{"formula": "HfNF", "sg": "Fdd2", "xc": "DFT-r2SCAN", "ΔEf [eV/atom]": -2.82}
{"formula": "NbRh", "sg": "P4/mmm", "xc": "DFT-PBE", "ΔEf [eV/atom]": -0.42}
{"formula": "BaScSi", "sg": "P4/nmm", "xc": "r2SCAN+rVV10", "ΔEf [eV/atom]": -0.58}
{"formula": "YRh₃C", "sg": "Pm-3m", "xc": "DFT-PBE", "ΔEf [eV/atom]": -0.50}
{"formula": "Na₂Ca₂Eu", "sg": "P-3m1", "xc": "DFT-r2SCAN", "ΔEf [eV/atom]": 0.03}
{"formula": "Rh₂VTe₄", "sg": "C2/m", "xc": "DFT-r2SCAN", "ΔEf [eV/atom]": -0.48}
{"formula": "vacancy-ordered double perovskite rubidium hexaiodoplatinate", "xc": "r2SCAN+rVV10", "ΔEf [eV/atom]": -0.91}
{"formula": "ScAu₂", "sg": "I4/mmm", "xc": "r2SCAN+rVV10", "ΔEf [eV/atom]": -0.87, "experimental value": "formation enthalpy -250.2 kJ/mol (high-temperature direct synthesis calorimetry)"}
{"formula": "Mo₂SbSe₂", "sg": "P2₁/m", "xc": "DFT-r2SCAN", "ΔEf [eV/atom]": -0.42}
{"formula": "chalcopyrite ZnSiAs2", "sg": "I-42d", "xc": "DFT-HSE06", "ΔEf [eV/atom]": -0.27, "experimental value": "formation enthalpy -92.9 kJ/mol, or -0.241 eV/atom"}
{"formula": "Ru₂RhP₂", "sg": "P-3m1", "xc": "DFT-r2SCAN", "ΔEf [eV/atom]": -0.67}
{"formula": "LuRu₂P₂", "sg": "I4/mmm", "xc": "DFT-r2SCAN", "ΔEf [eV/atom]": -1.08}
{"formula": "SrNb₂O₃(PO₄)₂", "sg": "R-3c", "xc": "DFT-r2SCAN", "ΔEf [eV/atom]": -2.84}
{"formula": "Ca₃Cu₂Si₂", "sg": "Imm2", "xc": "DFT-r2SCAN", "ΔEf [eV/atom]": -0.39}
{"formula": "germanium disulfide", "sg": "P4₂/nmc", "xc": "r2SCAN+D4", "ΔEf [eV/atom]": -0.37, "experimental value": "GeS2 (P21/c): formation enthalpy -125 kJ/mol, or -0.431 eV per atom (at 298 K, by fluorine bomb calorimetry)"}
{"formula": "CdP₂H₆I₂", "sg": "P2₁/c", "xc": "r2SCAN+rVV10", "ΔEf [eV/atom]": -0.23}
{"formula": "Cu8Sn2S9", "sg": "P1", "xc": "DFT-r2SCAN", "ΔEf [eV/atom]": -0.37}
{"formula": "lithium bismuthate", "sg": "C2/m", "xc": "r2SCAN+rVV10", "ΔEf [eV/atom]": -1.33}
{"formula": "Rb₃ZnH₅", "sg": "I4/mcm", "xc": "DFT-r2SCAN", "ΔEf [eV/atom]": -0.31}
{"formula": "CuTcO4", "sg": "P-43m", "xc": "DFT-r2SCAN", "ΔEf [eV/atom]": -1.25}
{"formula": "Hg₂PCl₂", "sg": "C2/m", "xc": "r2SCAN+rVV10", "ΔEf [eV/atom]": -0.63}
{"formula": "thallium aluminum molybdate", "sg": "P-3m1", "xc": "DFT-r2SCAN", "ΔEf [eV/atom]": -2.25}
{"formula": "ThPd₃Al₂", "sg": "P6/mmm", "xc": "DFT-r2SCAN", "ΔEf [eV/atom]": -0.81}
{"formula": "Dy-124 (Ba₂DyCu₄O₈)", "xc": "DFT-r2SCAN", "ΔEf [eV/atom]": -1.91}